DFT results

1. Ca₃Ag₃TlP₂ (No. 189): PBEsol volume 20.7 A^3/atom
2. Hg₂MoO₄·H₂O (No. 60): r²SCAN volume 16.0 A^3/atom
3. MgPd₂Sn (No. 123): r²SCAN volume 17.0 A^3/atom
4. iron(II) titanate (No. 2): r²SCAN+U volume 10.6 A^3/atom; vs measured: FeTiO3 (R-3): volume = 10.53 Å³/atom (diffraction)
5. Cd₂WS₄Br₂ (No. 8): r²SCAN+rVV10 volume 25.0 A^3/atom
6. CsK₄Bi₂ (No. 166): r²SCAN+rVV10 volume 45.7 A^3/atom
7. SrCd₂Ge₂ (No. 139): r²SCAN volume 23.9 A^3/atom; vs measured: volume = 24.18 Å³/atom (diffraction)
8. HgIn₂NbF₆ (No. 148): r²SCAN+rVV10 volume 17.6 A^3/atom
9. strontium azide (No. 140): r²SCAN volume 15.2 A^3/atom
10. CsPdPtSe₃ (No. 12): r²SCAN+rVV10 volume 27.7 A^3/atom
11. Ge2As2SeCl4 (Imm2): r²SCAN+D4 volume 28.8 A^3/atom
12. Rb₂TeI₂Cl₄ (No. 2): r²SCAN+rVV10 volume 34.5 A^3/atom
13. Ag₂Al₃ (No. 164): r²SCAN volume 17.6 A^3/atom
14. BiMnS₂Br (No. 12): r²SCAN+rVV10 volume 23.2 A^3/atom
15. NaLiWO₄ (No. 63): r²SCAN volume 13.5 A^3/atom
16. SrSbSeF (No. 11): r²SCAN+rVV10 volume 23.9 A^3/atom